Pb2AlNbO6 in P4/mmm
functional: GGA-PBE
remark: doubtful
mean high-frequency relative permittivity: 7.029

zinc-blende ZnSe, +1% biaxial strain parallel to (001)
functional: GGA-PBE
remark: doubtful
mean high-frequency relative permittivity: 7.534
static refractive index n(0) averaged over directions: 2.745
measured: unstrained ZnSe (F-43m): electronic permittivity 5.9, refractive index 2.66 (wavelength given as 500-600 nm)

Mo4S5Se3 in P3m1, -1% biaxial strain in the (0001) plane
functional: PBE+D3(BJ)
remark: doubtful
mean high-frequency relative permittivity: 13.49
static refractive index n(0) averaged over directions: 3.673

GeSi2N4 in Pm, at 20 GPa
functional: r²SCAN
mean high-frequency relative permittivity: 4.184

ZnTe (zinc telluride) in F4̄3m, #216
functional: r²SCAN
mean high-frequency relative permittivity: 7.840
measured: electronic permittivity 7.28 (300 K)

Ca4Bi2O in I4/mmm, +1.5% uniaxial strain along [001]
functional: GGA-PBEsol
remark: doubtful
mean high-frequency relative permittivity: 11.75
static refractive index n(0) averaged over directions: 3.428

HfSnO4 in P4/mmm
functional: GGA-PBEsol
remark: doubtful
mean high-frequency relative permittivity: 5.618
static refractive index n(0) averaged over directions: 2.370

AgMgHBr2 in Pmmm
functional: GGA-PBEsol
mean high-frequency relative permittivity: 5.044
static refractive index n(0) averaged over directions: 2.246